Simulation summary

When wurtzite cadmium telluride (P63mc, No. 186) is calculated with HSE06@PBE, the theoretical largest eigenvalue gap in the neighborhood of the Fermi level is 1.553 eV and the theoretical electronic gap between occupied and empty levels is 1.553 eV. Experiment gives CdTe (P63mc) a band gap of 1.47 eV (film, UV-Vis absorption).
We ran DFT-HSE06 on GeSi2N4 (P21/m) and found that its theoretical largest eigenvalue gap in the neighborhood of the Fermi level is 5.147 eV and its theoretical electronic gap between occupied and empty levels is 5.147 eV.
When N_O (site 2 of 2) in rhombohedral AlGaO3 (R32, No. 155) (16.7% N) is calculated with mBJ (remark: doubtful), the theoretical largest eigenvalue gap in the neighborhood of the Fermi level is 3.187 eV. In experiments on AlGaO3 (alloy, R-3c), the band gap is 6.45 eV (film, XPS energy-loss onset).
We ran r2SCAN+D3(BJ) on Sb_S in 2H-MoSSe (P63mc, No. 186) (1 in 8) and found that its theoretical largest eigenvalue gap in the neighborhood of the Fermi level is 0.590 eV and its theoretical electronic gap between occupied and empty levels is 0.000 eV. When MoSSe (P3m1) is measured, the optical gap is 1.68 eV (film, 1 layer, photoluminescence).